Simulation summary

crystal  symmetry  case  method  result  measured
Y2Al  Pnma  wavelength: 633, thickness: 10  PBEsol, for the best-conducting or the mean polarisation  lowest plasmon excitation energy (polarization-averaged or polarized along the best-conducting direction) 12.58 eV  -
rock-salt scandium monoarsenide  -  -  DFT (r2SCAN)  bulk resistivity at room temperature 18 micro-ohm cm  resistivity 219 μΩ cm (powder, 300 K, four-lead)
BiCO2I3  P4mm  -  r2SCAN+D4  V/N 35 Å³/atom  -
AsCl5  Pmmn  -  DFT (r2SCAN)  principal EFG component Vzz at Cl 35.84 10²¹ V/m²; EFG asymmetry parameter η at Cl 0.23; NQR frequency ν(³⁵Cl) 35.72 MHz; ³⁵Cl nuclear quadrupole coupling constant 70.81 MHz  -